Calculated properties

When monoclinic HfSn₃O₈ in No. 12 is calculated with optB88-vdW, the calculated band gap Eg is 2.05 eV. We ran TM on monoclinic TaNaCs₂Te₂Se₂ in No. 5 and found that its calculated band gap Eg is 1.72 eV. We ran hybrid DFT (HSE06) on orthorhombic In₂AlMg in No. 22 and found that its calculated band gap Eg is 0.00 eV. When hexagonal WMoTe₄ in No. 187 ((1,1) superlattice) is calculated with HSE12s, the calculated band gap Eg is 1.10 eV. We ran DD-r²SCANH on rhombohedral SrCO₃ in No. 160 (ε_biax = -0.75% in the (112̄0) plane) and found that its calculated band gap Eg is 8.29 eV. When α′-InAg₃ in No. 221 is calculated with DFT-PBEsol, the calculated band gap Eg is 0.00 eV. We ran DFT (LDA) on TaWMo2P4 in Amm2 and found that its calculated band gap Eg is 0.00 eV. We ran hybrid DFT (HSE06) on cubic CdPdRhSc in No. 216 (at the lattice parameters of ScRhNiCd) and found that its calculated band gap Eg is 0.00 eV. When tetragonal CuFeS in No. 129 is calculated with MS-PBEl, the calculated band gap Eg is 0.00 eV. We ran TM on tetragonal Al₄Fe₅Si in No. 123 (ε_biax = -3% in the (110) plane) and found that its calculated band gap Eg is 0.00 eV. When monoclinic Cs₂FrI₃Cl₆ in No. 12 is calculated with r²SCAN+D4, the calculated band gap Eg is 2.54 eV. We ran DFT-PBEsol on Fe3GaSi2 in P6/mmm (-0.8% biaxial strain in the (0001) plane) and found that its calculated band gap Eg is 0.00 eV. When rhombohedral ZnNaSeH in No. 166 (ε_biax = +1.5% in the (112̄0) plane) is calculated with M06-SX, the calculated band gap Eg is 3.64 eV. When monoclinic InAlGaB₂N₅ in No. 8 (ε_biax = -0.8% in the (001) plane) is calculated with hybrid DFT (HSE06), the calculated band gap Eg is 3.20 eV. In experiments on Ga2O3 (C2/m), the band gap is 4.85 eV (β, approximate). We ran hybrid DFT (HSE06) on beta-Ga2O3 in C2/m and found that its calculated band gap Eg is 4.17 eV. Experiment gives BP (F-43m) a band gap of 2.0 eV (300 K). We ran WC on wurtzite BP and found that its calculated band gap Eg is 0.93 eV. When trigonal ZnHg₂Se₃ in No. 156 is calculated with HSEsol, the calculated band gap Eg is 0.34 eV. When tetragonal MnWV₂Ta₂ in No. 99 is calculated with DFT-PBEsol, the calculated band gap Eg is 0.00 eV. We ran hybrid DFT (HSE06) on hexagonal LaN in No. 194 and found that its calculated band gap Eg is 1.29 eV. We ran HSE03 on triclinic AuAgBr₂Cl₂ in No. 2 (ε_biax = -1.5% in the (001) plane) and found that its calculated band gap Eg is 1.21 eV. When Mg3HgS4 in Cmmm is calculated with hybrid DFT (HSE06), the calculated band gap Eg is 1.15 eV. When monoclinic GeSi₇ in No. 6 is calculated with MS-B86bl, the calculated band gap Eg is 0.65 eV. We ran LC-ωPBE on monoclinic TeBr₃ in No. 8 (P = 1 GPa) and found that its calculated band gap Eg is 7.29 eV. When InGaSe2I2 in Cm (-0.75% biaxial strain in the (010) plane) is calculated with DFT (LDA), the calculated band gap Eg is 0.94 eV. When unstrained LiF (Fm-3m) is measured, the band gap is 14.2 eV. We ran WC on LiF (ε_biax = +0.8% in the (110) plane) and found that its calculated band gap Eg is 8.95 eV. When rhombohedral Sn₂SeS₃ in No. 166 is calculated with PBEsol+D3(BJ), the calculated band gap Eg is 0.78 eV. When orthorhombic NiAuHf₂ in No. 38 is calculated with WC, the calculated band gap Eg is 0.00 eV. In the lab, GaInZn4O7 (amorphous) shows an optical gap of 2.85 eV (298 K, nominal target composition, film Zn content differs, Tauc plot). When hexagonal GaInZn₄O₇ in No. 194 (ε_biax = -1.2% in the (112̄0) plane) is calculated with PBE0, the calculated band gap Eg is 3.52 eV. When tetragonal AlCd₂AgTe₄ in No. 121 (P = 1.5 GPa) is calculated with hybrid DFT (HSE06), the calculated band gap Eg is 1.88 eV. When NiNb in P21/m is calculated with hybrid DFT (HSE06), the calculated band gap Eg is 0.00 eV. When cubic RhRb₃H₆ in No. 225 is calculated with hybrid DFT (HSE06), the calculated band gap Eg is 4.56 eV. When rhombohedral Al₄P₂AsSb in No. 160 (ε_biax = +1.5% in the (0001) plane) is calculated with hybrid DFT (HSE06), the calculated band gap Eg is 1.06 eV.